Calculated properties

* orthorhombic ordered BiSBr0.5I0.5 (space group Pmm2), on the lattice of Lu2S2BrI: HSE06+D3 calculated band gap 2.20 eV
* SnCSi6 (space group Pmm2): MS-B86bl density of states within about 0.4 eV of the Fermi level 0.102 states/eV per atom, energy of mixing from SnSi3 and CSi3 in the Pmmn structure 142.9 meV/atom
* cubic platinum silicide (space group Pm-3m): HSE06 (remark: without LO-TO splitting) top optical phonon 91 cm⁻¹
* cubic magnesium sulfate (space group F-43m): PET-OMAD-S (machine-learned potential) volume 20.0 Å³ per atom [measured: MgSO4 (Pnma): volume 11.30 Å³/atom (4 K, diffraction)]
* rhombohedral La6 S12 Te1 (space group R-3): r2SCAN volume 27.3 Å³ per atom
* ScGe2NbO8 (space group I-4m2): r2SCAN calculated band gap 3.58 eV
* hexagonal ordered Mg2PtSn0.5Ge0.5 (space group P-6m2): PET-MAD-S 1.6 (machine-learned potential) elastic constant C44 38.12 GPa, Poisson's ratio (Hill average) 0.296, longitudinal speed of sound in a polycrystal 4.399 km/s, transverse speed of sound in a polycrystal 2.368 km/s, elastic Debye temperature 296.4 K
* orthorhombic ordered LaAs0.75Sb0.25 (space group Cmmm): LDA calculated band gap 0.00 eV